DFT results

Calculations on BiInAg4 [P-6m2] (external pressure of 8 GPa) with PET-OMat-S (machine-learned potential) yield a volume of 20 Å³ per atom. Calculations on WBaSb2 [I4/mmm] with SevenNet-l3i5 (machine-learned potential) yield a volume of 31 Å³ per atom. With PBE, we obtain for orthorhombic ZnGeN2 [Pna21] a volume of 12 Å³ per atom. In experiments on it, the volume is 11.40 Å³/atom (diffraction). Calculations on MgS2 [R-3m] (started as R-3m) with PBE yield a volume of 21 Å³ per atom. With PBEsol, we obtain for monoclinic HfO2 (uniaxial [010] strain of +2%) a volume of 11 Å³ per atom. Measurements on unstrained HfO2 (P21/c) find a volume of 11.53 Å³/atom (diffraction). Calculations on YLaO3 [C2/m] ((001)-plane biaxial strain: -2%) with r2SCAN yield a volume of 15 Å³ per atom. With SevenNet-l3i5 (machine-learned potential), we obtain for CuLiO [I4/mmm] a volume of 12 Å³ per atom. As measured, CuLiO (I4/mmm) has a volume of 11.50 Å³/atom (diffraction). With PBE, we obtain for hexagonal close-packed V a volume of 14 Å³ per atom. As measured, V (Im-3m) has a volume of 13.85 Å³/atom (diffraction). Calculations on In3AlN4 [P3m1] with PET-MAD-S 1.6 (machine-learned potential) yield a volume of 14 Å³ per atom. With PBEsol, we obtain for GeSi7 [R3] (-3% biaxial strain in the (0001) plane) a volume of 18 Å³ per atom. Calculations on ZnLa [Pm-3m] with PBEsol yield a volume of 25 Å³ per atom. In the lab, it shows a volume of 26.37 Å³/atom (diffraction). With PBE, we obtain for Nb2Ta2C2TeS [Pmm2] (uniaxial [010] strain of +1%) a volume of 15 Å³ per atom. With AM05, we obtain for Zn2RbBO3Br2 [R32] a volume of 24 Å³ per atom. Calculations on Co3Ir2 [Immm] ((001)-plane biaxial strain: -1.5%) with PBE yield a volume of 12 Å³ per atom. Calculations on AuCuO2 [R-3m] (external pressure of 2 GPa) with PBE yield a volume of 12 Å³ per atom. With PBE, we obtain for gamma-Ni a volume of 11 Å³ per atom. In the lab, it shows a volume of 10.94 Å³/atom (293 K, diffraction). Calculations on ordered Sn0.75Ge0.25O2 [C2/m] with MACE-MPA-0 (machine-learned potential) yield a volume of 12 Å³ per atom. Calculations on ordered Ge0.5Si0.5C [R3m] with BLYP yield a volume of 12 Å³ per atom. With PET-OMat-S (machine-learned potential), we obtain for Al4YLa3O12 [Im-3m] (external pressure of 6 GPa) a volume of 11 Å³ per atom. With r2SCAN+D3(BJ), we obtain for GaN5O14 [I-4] ((001)-plane biaxial strain: +1.5%) a volume of 12 Å³ per atom. When unstrained GaN5O14 (C2) is measured, the volume is 12.78 Å³/atom (173 K, diffraction). With PBEsol, we obtain for L21-AlNi2Ti a volume of 12 Å³ per atom. Calculations on Pd3Mn [Pm-3m] with r2SCAN+rVV10 yield a volume of 15 Å³ per atom. Experimentally, Pd3Mn (I4/mmm) has a volume of 14.83 Å³/atom (diffraction). With PBEsol, we obtain for ordered Mg0.25Zn0.75S [Pmn21] a volume of 20 Å³ per atom. With PBEsol, we obtain for Pd [Fm-3m] (+0.5% uniaxial strain along [111]) a volume of 15 Å³ per atom. Experimentally, unstrained Pd (Fm-3m) has a volume of 14.71 Å³/atom (diffraction).